DFT results

1. ordered AlAs0.8Sb0.2 in Imm2, no. 44: DFT (PBEsol) (remark: doubtful) total (electronic + ionic) dielectric constant 12.1
2. ordered Sc0.5Al0.5N in P4/mmm, no. 123, -1.2% biaxial strain in the (001) plane: DFT (r2SCAN) strain energy E_s 4.588 meV/atom, direction-averaged in-plane stress σ_ip (positive for tension) -5.995 GPa
3. Bi2Sb2SeTe5 in C2/m: r2SCAN+D3(BJ) atomic volume 33.0 Å³/atom
4. AlIn2P2As in Cm, no. 8: optB86b-vdW theoretical band gap 0.84 eV
5. gamma-FeSi2, +0.5% biaxial strain in the (111) plane: r2SCAN+rVV10 density of states within about 0.2 eV of the Fermi energy 0.842 states/eV per atom, mean Fermi speed 4.241 10⁵ m/s, strain energy E_s 0.435 meV/atom, direction-averaged in-plane stress σ_ip (positive for tension) 1.130 GPa
6. yttrium tungsten oxide Y6WO12 in R-3, no. 148: DFT (PBEsol) atomic volume 13.3 Å³/atom [expt.: volume = 13.48 Å³/atom (diffraction)]
7. RbGeH2 in C2, no. 5: hybrid DFT (HSE06) heat of formation -0.15 eV/atom
8. orthorhombic CuTe: HSE12s+SOC mean Fermi speed 8.747 10⁵ m/s
9. Al4In3P4As3 in R3m, no. 160, at 4 GPa: DFT (PBEsol) (remark: without LO-TO splitting) highest-frequency Γ mode without LO–TO splitting 467 cm-1
10. Zn2Mg2S3Se in Pm, no. 6, +0.8% uniaxial strain along [010]: DFT (PBEsol) strain energy E_s 0.282 meV/atom, axial stress under uniaxial loading (tensile positive) 0.519 GPa
11. silver nickel oxide Ag2NiO2 in R-3m, no. 166: rev-vdW-DF2 density of states within about 0.2 eV of the Fermi energy 0.532 states/eV per atom, spin polarization near the Fermi level 51.76 %, maximum atom-resolved spin moment 0.421 Bohr magnetons
12. HgAg2SiS2Se2 in C2, no. 5: PET-OMat-S (machine-learned potential) lowest optical-branch frequency at the BZ center (negative for an imaginary mode) 21.15 cm-1
13. scandium indium aluminum nitride ScInAlN3 in P3m1, no. 156, +1% biaxial strain in the (0001) plane: PET-OMat-S (machine-learned potential) atomic volume 11.2 Å³/atom
14. Au2BeSiTe4 in I-4, no. 82: PET-OMat-S (machine-learned potential) K_0 52 GPa
15. Cs2Ag2HfSe3S in P1: rev-vdW-DF2 theoretical band gap 1.75 eV
16. I2Br in C2, no. 5, +1% uniaxial strain along [010]: r2SCAN+D3(BJ) lowest optical-branch frequency at the BZ center (negative for an imaginary mode) 27.92 cm-1